Calculated properties

Li2MgO2 (P-3m1)
functional: r2SCAN
net magnetic moment: 0.00 μB/atom

tetragonal BaPdSi₂O₆ (I4/mmm)
functional: r2SCAN+rVV10
shear modulus: 28.9 GPa
Young's modulus: 78.2 GPa

orthorhombic CsYCuSe₃ (cesium yttrium copper selenide) (Cmcm)
functional: r2SCAN+rVV10
remark: the magnetic order is undecided
largest atomic moment: 0.19 μB
magnetisation: 0.00 T
size of the spin polarisation at Fermi level: 0.0 %
lead of parallel spins over the best other order: -2 meV per magnetic atom

hexagonal W₃Ir₂B₁₃ (tungsten iridium boride) (P6̄m2)
functional: r2SCAN
formation energy: -0.24 eV/atom

Ba2LaBiO6 (C2/m)
functional: r2SCAN
density: 7.00 g/cm³
energy above competing phases: -65 meV/atom
cohesive energy: 5.33 eV/atom

tetragonal TlSb₄F₁₃ (I4̄)
functional: PBE
volume: 18.2 Å³/atom
measured: volume = 16.99 Å³/atom (295 K, diffraction)

hexagonal Ti₃V₃BP₂ (P6̄2m)
functional: r2SCAN
largest atomic moment: 0.72 μB
magnetisation: 0.25 T
size of the spin polarisation at Fermi level: 51 %
lead of parallel spins over the best other order: 25 meV per magnetic atom

rhombohedral BPH₃F₅ (R3m)
functional: r2SCAN+D4
net magnetic moment: 0.00 μB/atom

hexagonal Na-Sn-Bi compound NaSnBi (P6₃mc)
functional: HSE06
theoretical band gap: 0.00 eV

rhombohedral lutetium oxide chloride (R3̄m)
functional: G0W0 from r2SCAN (with r2SCAN's spin-orbit coupling added)
theoretical least direct gap by G0W0 with spin-orbit coupling: 7.04 eV
theoretical excess of the least direct gap over the band gap by G0W0 with spin-orbit coupling: 0.14 eV

antifluorite dirubidium telluride
functional: r2SCAN
volume: 52.1 Å³/atom

tetragonal KSbTe₂ (I4/mcm)
functional: r2SCAN+rVV10
formation energy: -0.51 eV/atom